Calculated properties

Q: What does SevenNet-0 (machine-learned potential) give for ScS2 [C2/m]?
A: The volume is 19.9 Å³/atom.

Q: What does SevenNet-l3i5 (machine-learned potential) give for ZnNbTi2 [Cmmm]?
A: The highest zone-centre vibration of the computed cell is 213.7 cm⁻¹.

Q: What does WC give for Ca2NaPO [P4/mmm]?
A: The volume is 18.6 Å³/atom.

Q: What does MACE-MPA-0 (machine-learned potential) give for BAl2As2Sb [Pm]?
A: The shear modulus (Hill average) is 33.13 GPa, the Young's modulus (Hill average) is 86.94 GPa, the Poisson's ratio (Hill average) is 0.312, the Vickers hardness (empirical estimate) is 5.003 GPa, the longitudinal speed of sound in a polycrystal is 5.318 km/s and the transverse speed of sound in a polycrystal is 2.780 km/s.

Q: What does optB86b-vdW give for ScInO2 [R-3m]?
A: The volume is 15.4 Å³/atom.

Task: estimate the r2SCAN+D3(BJ) result for Li3PTe4 [I-42m].
Answer: static permittivity 8.7

Q: What does DFT (PBEsol) give for permingeatite (Cu3SbSe4)?
A: The energy of formation is -0.15 eV/atom.
In experiments on it, the formation enthalpy is -178 kJ/mol (at 298 K, by electromotive force measurements).

Task: estimate the r2SCAN meta-GGA result for chromium aluminium carbide [C2/m] (remark: doubtful).
Answer: volume 11.2 Å³/atom

Task: estimate the HSE06 hybrid DFT result for AlPdTi [P63/mmc] (-1% biaxial strain in the (0001) plane).
Answer: density of states within about 0.2 eV of the Fermi level 0.516 states/eV per atom

Task: estimate the PET-OMAD-S+D3(BJ) (machine-learned potential) result for GaBNAs [P-6m2] (-1% biaxial strain in the (0001) plane) (remark: doubtful: it relaxed to a cell whose proportions differ from the given one's by over 8%).
Answer: energy relative to the unstrained cell 5.050 meV/atom and mean in-plane stress, positive in tension -5.545 GPa

Task: estimate the r2SCAN meta-GGA result for AlIn2Ca3 [P4/mmm].
Answer: density 3.814 g/cm³, mean distance to the nearest neighbour 3.273 Å, lattice constant a 3.794 Å, lattice constant c 11.40 Å and mean distance from the In site to its 14 nearest neighbours 3.524 Å

Q: What does DFT (PBEsol) give for InNi2Ta [Fm-3m]?
A: The elastic Debye temperature is 309.2 K.

Q: What does optB88-vdW give for SnHfSe2Te2 [P3m1]?
A: The density of states within about 0.2 eV of the Fermi level is 0.226 states/eV per atom.

Q: What does HSE06 hybrid DFT give for Zn2OS [I-42d] (-1.2% biaxial strain in the (100) plane)?
A: The calculated band gap is 2.57 eV.
In experiments on ZnO0.5S0.5 (alloy), the band gap is 2.6 eV (film).

Task: estimate the SevenNet-0+D3(BJ) (machine-learned potential) result for Bi3SbSeTe5 [Cm].
Answer: volume 32.1 Å³/atom

Q: What does r2SCAN+SOC give for ZnCuSr2 [R3m] (on the lattice of Sr2PtZn)?
A: The density of states within about 0.2 eV of the Fermi level is 0.673 states/eV per atom and the mean Fermi velocity is 5.219 10⁵ m/s.

Q: What does PET-OMat-S (machine-learned potential) give for CuRuSrSi2 [I-4m2]?
A: The energy of formation is -0.43 eV/atom.

Task: estimate the r2SCAN-L result for iron orthotantalate [F222].
Answer: net moment 0.00 μB/atom

Task: estimate the DFT-LDA result for PbK2SeSO8 [R3m].
Answer: energy of formation -1.76 eV/atom

Q: What does MS0 give for InB2P2Sb [P3m1]?
A: The volume is 18.3 Å³/atom.

Q: What does v2-sregTM give for Ga2ZnCu3 [P4/mmm] (on the lattice of Ir3ZnGa2)?
A: The density of states within about 0.2 eV of the Fermi level is 0.248 states/eV per atom.

Task: estimate the DFT (PBEsol) result for potassium tribromide [P-1] (remark: without LO-TO splitting).
Answer: top optical phonon 166 cm-1

Task: estimate the r2SCAN meta-GGA result for GaCsS2 [C2].
Answer: mean distance from the S site to its 2 nearest neighbours 2.289 Å

Q: What does MACE-MPA-0 (machine-learned potential) give for AuNb3N [Pm-3m]?
A: The bulk modulus is 268 GPa.